C4Ge2HfSi5 (space group Pmm2)
functional: PBE
density ρ: 4.868 g/cm³
average distance from each atom to its closest neighbor: 2.060 angstrom
lattice parameter along the a axis: 3.389 angstrom
b lattice parameter: 3.401 angstrom
unit-cell parameter c: 15.16 angstrom
mean distance between the hafnium site and the 4 closest atoms: 2.172 angstrom

ordered AgCl0.5Br0.5 (space group P3m1)
functional: PBEsol
density ρ: 5.047 g/cm³
average distance from each atom to its closest neighbor: 2.578 angstrom
lattice parameter along the a axis: 4.274 angstrom
unit-cell parameter c: 6.888 angstrom
mean distance between the silver site and the 4 closest atoms: 2.608 angstrom

Cd5HgSe2Te4 (space group P3m1)
functional: PBEsol
density ρ: 6.118 g/cm³
average distance from each atom to its closest neighbor: 2.727 angstrom
lattice parameter along the a axis: 4.504 angstrom
unit-cell parameter c: 22.11 angstrom
mean distance between the cadmium site and the 4 closest atoms: 2.765 angstrom

GaGdO3 (space group R-3c)
functional: PBE
density ρ: 7.887 g/cm³
average distance from each atom to its closest neighbor: 2.051 angstrom
lattice parameter along the a axis: 5.526 angstrom
unit-cell parameter c: 13.13 angstrom
mean distance between the gadolinium site and the 3 closest atoms: 2.268 angstrom

Cu3Mn (space group Pmmm)
functional: PBEsol
remark: not the ground state
density ρ: 8.543 g/cm³
average distance from each atom to its closest neighbor: 2.539 angstrom
lattice parameter along the a axis: 2.602 angstrom
b lattice parameter: 3.515 angstrom
unit-cell parameter c: 5.220 angstrom
mean distance between the manganese site and the 12 closest atoms: 2.577 angstrom

In5AlN5P (space group P3m1)
functional: PBEsol
density ρ: 6.079 g/cm³
average distance from each atom to its closest neighbor: 2.123 angstrom
lattice parameter along the a axis: 3.535 angstrom
unit-cell parameter c: 17.73 angstrom
mean radius of the first coordination shell around the indium site: 2.159 angstrom

Sc3LaB (space group Pm-3m)
functional: LDA
density ρ: 4.434 g/cm³
average distance from each atom to its closest neighbor: 2.567 angstrom
lattice parameter along the a axis: 4.741 angstrom
mean distance between the boron site and the 6 closest atoms: 2.371 angstrom

Co2N3 (space group P-3m1)
functional: PBEsol
density ρ: 6.588 g/cm³
average distance from each atom to its closest neighbor: 1.650 angstrom
lattice parameter along the a axis: 2.748 angstrom
unit-cell parameter c: 6.162 angstrom
mean distance between the cobalt site and the 6 closest atoms: 2.016 angstrom

CdPbTe2 (space group P4/mmm)
functional: PBEsol
density ρ: 7.882 g/cm³
average distance from each atom to its closest neighbor: 3.111 angstrom

BaTiO3 (space group Amm2)
functional: PBE
density ρ: 5.806 g/cm³
average distance from each atom to its closest neighbor: 2.065 angstrom
lattice parameter along the a axis: 3.974 angstrom
b lattice parameter: 5.770 angstrom
unit-cell parameter c: 5.817 angstrom
mean distance between the barium site and the 5 closest atoms: 2.799 angstrom
lab value: a = 3.99, b = 5.669, c = 5.682 Å (diffraction, on the paper's own axes); BaTiO3 (phase not stated): density 6.017 g/cm³ (annealed commercial powder, X-ray diffraction)

LaLuAl2O6 (space group I-42m)
functional: PBEsol
density ρ: 7.459 g/cm³
average distance from each atom to its closest neighbor: 1.987 angstrom
lattice parameter along the a axis: 5.242 angstrom
unit-cell parameter c: 7.516 angstrom

CdGeO2 (space group P4mm)
functional: r2SCAN+rVV10
density ρ: 6.559 g/cm³
average distance from each atom to its closest neighbor: 2.067 angstrom
lattice parameter along the a axis: 3.679 angstrom
unit-cell parameter c: 4.061 angstrom
mean distance between the germanium site and the 4 closest atoms: 2.005 angstrom

LiZn2 (space group P6/mmm)
functional: PBEsol
density ρ: 5.314 g/cm³
average distance from each atom to its closest neighbor: 2.550 angstrom
lattice parameter along the a axis: 4.342 angstrom
unit-cell parameter c: 2.635 angstrom
mean distance between the zinc site and the 11 closest atoms: 2.708 angstrom

C2SiW (space group P3m1)
functional: PBEsol
density ρ: 8.546 g/cm³
average distance from each atom to its closest neighbor: 1.924 angstrom
lattice parameter along the a axis: 3.088 angstrom
unit-cell parameter c: 16.66 angstrom
mean distance between the tungsten site and the 4 closest atoms: 2.042 angstrom

HfO6Pb2Ti (space group P4mm)
functional: PBE
density ρ: 8.797 g/cm³
average distance from each atom to its closest neighbor: 2.053 angstrom
lattice parameter along the a axis: 5.677 angstrom
mean distance between the hafnium site and the 5 closest atoms: 2.067 angstrom

Co6LaSn4Y (space group P6/mmm)
functional: PBE
density ρ: 8.172 g/cm³
average distance from each atom to its closest neighbor: 2.662 angstrom
lattice parameter along the a axis: 5.609 angstrom
unit-cell parameter c: 7.876 angstrom
mean distance between the cobalt site and the 8 closest atoms: 2.677 angstrom

Al5As2InN4 (space group Cm)
functional: PBEsol
density ρ: 4.312 g/cm³
average distance from each atom to its closest neighbor: 2.026 angstrom
lattice parameter along the a axis: 12.77 angstrom
b lattice parameter: 3.452 angstrom
unit-cell parameter c: 8.207 angstrom
lattice angle β of the conventional cell: 104.0 degrees

Cl2Co2Se5Sr3 (space group I4/mmm)
functional: rev-vdW-DF2
density ρ: 4.915 g/cm³
average distance from each atom to its closest neighbor: 2.616 angstrom
lattice parameter along the a axis: 4.452 angstrom
unit-cell parameter c: 28.86 angstrom
mean distance between the selenium site and the 2 closest atoms: 2.341 angstrom

CCdFKO3 (space group P-6m2)
functional: PBE
density ρ: 3.755 g/cm³
average distance from each atom to its closest neighbor: 1.778 angstrom
lattice parameter along the a axis: 5.123 angstrom
unit-cell parameter c: 4.485 angstrom
mean distance between the cadmium site and the 2 closest atoms: 2.243 angstrom
lab value: a = 5.129, c = 4.428 Å (hexagonal KCaCO3F-type, 300 K, powder XRD)

MnCoP (space group P-62m)
functional: PBEsol
density ρ: 7.389 g/cm³
average distance from each atom to its closest neighbor: 2.245 angstrom
lattice parameter along the a axis: 5.769 angstrom
unit-cell parameter c: 3.388 angstrom
mean distance between the cobalt site and the 4 closest atoms: 2.214 angstrom

Nb4TaC2N3 (space group P-6m2)
functional: PBE
density ρ: 9.188 g/cm³
average distance from each atom to its closest neighbor: 2.229 angstrom
lattice parameter along the a axis: 2.998 angstrom
unit-cell parameter c: 14.37 angstrom
mean distance between the tantalum site and the 6 closest atoms: 2.271 angstrom

ClHTi4 (space group P2/m)
functional: PBE
density ρ: 4.395 g/cm³
average distance from each atom to its closest neighbor: 2.255 angstrom
lattice parameter along the a axis: 5.205 angstrom
b lattice parameter: 3.012 angstrom
unit-cell parameter c: 5.498 angstrom
lattice angle β of the conventional cell: 92.63 degrees

HfS2Se2Zr (space group P-3m1)
functional: PBE+D3(BJ)
density ρ: 5.938 g/cm³
average distance from each atom to its closest neighbor: 2.612 angstrom
lattice parameter along the a axis: 3.671 angstrom
unit-cell parameter c: 11.78 angstrom
mean distance between the hafnium site and the 6 closest atoms: 2.660 angstrom

AuBiO6Sn2 (space group Pmm2)
functional: PBE
density ρ: 8.490 g/cm³
average distance from each atom to its closest neighbor: 2.098 angstrom
lattice parameter along the a axis: 4.101 angstrom
b lattice parameter: 8.717 angstrom
unit-cell parameter c: 4.045 angstrom
mean distance between the bismuth site and the 4 closest atoms: 2.348 angstrom